ordered CsCuClI0.5Br0.5 (Amm2, #38) by r2SCAN -> volume per atom 32 Å³ per atom
LiNbO3-type ZnSnO3 (R3c) by LDA -> volume per atom 11 Å³ per atom
Hf2GeN (P63/mmc, #194), under biaxial strain of +2.4% in the (0001) plane, other dimensions fixed by HSE06 -> lowest ω_opt(Γ) (< 0 if imaginary) 60.60 1/cm
Li2HgSiS3Se (Cm) by PBEsol -> heat of formation -0.8 eV per atom
CuAlSe2 (P42/m), +1.5% biaxial strain in the (001) plane by HSE06 -> computed band gap 3.8 eV [expt.: unstrained CuAlSe2 (chalcopyrite, I-42d): band gap 2.67 eV]
MnWV4 (F-43m, #216) by PBEsol -> elastic modulus C44 76.87 GPa, largest local magnetic moment (spin contribution) 2.480 μB, Poisson's ratio (Hill) 0.329, aggregate compressional wave velocity VP 5.769 km/s, isotropic aggregate VS 2.913 km/s, ΘD (elastic) 409.8 K
SrTaO3 (Imma, #74) by AM05 -> electronic density of states near the Fermi level (within about 0.4 eV) 0.230 states/eV per atom
LaPbSOCl (Pm) by r²SCAN+rVV10 -> heat of formation -2.2 eV per atom
TaPt2 (Cmcm) by r²SCAN+rVV10 -> electronic density of states near the Fermi level (within about 0.2 eV) 0.356 states/eV per atom
InAl5GaP4Sb3 (Cm, #8) by PET-OMat-S+D3(BJ) (machine-learned potential) -> aggregate compressional wave velocity VP 5.268 km/s, isotropic aggregate VS 2.918 km/s, ΘD (elastic) 334.5 K
Y2HfIn2 (Immm, #71) by AM05 (remark: doubtful: it includes the strain energy of another functional's geometry) -> heat of formation -0.3 eV per atom
CaCdAl8O14 (C2, #5), uniaxial [010] strain of +0.75% by PBEsol -> lowest ω_opt(Γ) (< 0 if imaginary) 37.59 1/cm, ⟨ε∞⟩ 2.983, isotropically averaged refractive index n(λ → ∞) 1.727
L21 MnPd2In, at 2.5 GPa by r2SCAN -> cell parameter a 6.339 Å, crystal density 9.977 g/cm^3, mean nearest-neighbour distance 2.745 Å, shortest Pd nearest-neighbour distance 2.745 Å, longest Pd bond length in the first coordination shell 2.745 Å, volume change -1.748 % [expt.: MnPd2In (Fm-3m) at ambient pressure: a = 6.373 Å (polycrystal, X-ray diffraction)]
ordered Ta0.5Nb1.5Ti0.5Hf0.5Si2 (Pm, #6) by PBEsol -> heat of formation -0.8 eV per atom
ScSbCr2O6 (R3, #146) by HSE06 (remark: not the ground state; doubtful) -> mh* (harmonic average over directions) 4.349 m0
ZnAu2GeS2Se2 (C2) by HSE12 -> computed direct gap Eg,dir 1.701 eV
Sn2Pb2CGe3 (Pmm2, #25) by PBEsol -> computed band gap 0.0 eV
WRh (Pmma, #51) by PBEsol -> volume per atom 14 Å³ per atom
Y4AsBiSb2 (Cmmm, #65), under biaxial strain of -3.6% in the (001) plane, other dimensions fixed by MACE-MPA-0 (machine-learned potential) -> lowest ω_opt(Γ) (< 0 if imaginary) 52.67 1/cm
ordered Sn0.5Si0.5O2 (I-4, #82) by r2SCAN -> lowest ω_opt(Γ) (< 0 if imaginary) 120.9 1/cm
RbNaHgF6 (P312, #149), in the CsNaHgF6 lattice by r²SCAN+SOC -> electronic density of states near the Fermi level (within about 0.2 eV) 1.233 states/eV per atom
ordered TaTiGe0.5Si0.5 (P4mm, #99) by PBEsol -> volume per atom 16 Å³ per atom
Rh4Ni (I4/m, #87), at 10 GPa by r2SCAN -> volume change -3.344 %
Ba2GaNbO6 (Fm-3m), +1.5% biaxial strain in the (111) plane by r2SCAN -> volume per atom 13 Å³ per atom